Computed values

* LiNiSSe (No. 156): PET-OMat-S (machine-learned potential) compression modulus 60 GPa
* aluminium (No. 225), started as fcc: DFT (PBE) compression modulus 79 GPa [expt.: bulk modulus 70 GPa (typical value)]
* Zr₄GeBi₇ (No. 6): PET-MAD-S 1.6 (machine-learned potential) compression modulus 76 GPa
* Heusler LiAg₂Sn: PET-MAD-S 1.6 (machine-learned potential) compression modulus 64 GPa
* Zr₂SiN₄ (No. 227): DFT (PBEsol) compression modulus 239 GPa
* HfNbVSi₆ (No. 3): SevenNet-l3i5 (machine-learned potential) compression modulus 170 GPa
* perovskite barium metastannate: DFT (PBEsol) compression modulus 150 GPa [expt.: bulk modulus 145.87 GPa (cubic, ceramic, 298 K, about 95% dense, derived from measured E and G)]
* calcium boride (No. 221): MACE-MPA-0 (machine-learned potential) compression modulus 149 GPa [expt.: bulk modulus 170 GPa (powder, synchrotron XRD in a diamond anvil cell at room temperature)]